Computed values

PET-OMat-S (machine-learned potential) gives Li3AgBr3I (space group Cm, #8) a lowest optical phonon at the zone centre (negative if imaginary) of 38.95 cm⁻¹.
HSE predicts that Hf2GaN (space group P63/mmc, #194) (+1.5% uniaxial strain along [1-100], other dimensions held) (remark: doubtful) has a density of states within about 0.2 eV of the Fermi level of 0.267 states/eV per atom.
SG4 gives Lu2CuAl3 (space group P3m1, #156) a density of states within about 0.2 eV of the Fermi level of 0.516 states/eV per atom.
PET-OMat-S+D3(BJ) (machine-learned potential) predicts that Cs2LiInI4 (space group P2/m, #10) (remark: without LO-TO splitting) has a highest zone-center phonon of 157 cm⁻¹.
MACE-MPA-0 (machine-learned potential) gives TiPdCoGa (space group F-43m) (remark: doubtful: the cell is unstable against strain in DFT) a bulk modulus of 176 GPa.
rev-vdW-DF2 predicts that CdTi4SnC2 (space group P-6m2) (remark: doubtful: it includes the strain energy of another functional's geometry) has a formation energy of -0.71 eV per atom.
HSE predicts that Lu3CuO6 (space group P-1, #2) (remark: without LO-TO splitting) has a highest zone-center phonon of 656 cm⁻¹.
mBEEF gives Zr3Ti3Sn2Si (space group P-62m, #189) a formation energy of -0.67 eV per atom.
GGA-PBEsol predicts that Cd4Zn2SSe5 (space group P3m1) has a volume of 25.6 Å³ per atom.
GGA-PBEsol gives Cu3Sc2AlO6 (space group C2/m, #12) a mean electronic relative permittivity of 6.046, a mean lattice thermal conductivity at 300 K of 12.74 W/(m K), a mean lattice thermal conductivity at 300 K with a single isotope of each element of 12.85 W/(m K) and a long-wavelength refractive index (mean over directions) of 2.459.
HSE predicts that CsK4ClI4 (space group Immm, #71) has a mean distance from K to its 6 nearest neighbours of 3.544 Å.
r²SCAN predicts that ordered HfSi0.5Ge0.5 (space group Pmn21, #31) has a calculated band gap of 0.00 eV.
HSE predicts that SrHfO3 (space group C2/m, #12) has a calculated smallest direct gap of 5.296 eV. In the lab, SrHfO3 (Pnma) shows a band gap of 6.1 eV (film, spectroscopic ellipsometry).
HSE predicts that InFeVBr6 (space group P312, #149) (remark: not the ground state) has a magnetic moment of 0.89 μB per atom.
r²SCAN predicts that Cs6Br5Cl (space group P-62m, #189) (remark: doubtful) has a hole mass (harmonic mean over directions) of 2.065 m_e.
r²SCAN gives RbAgH2I4 (space group I222) a formation energy of -0.62 eV per atom.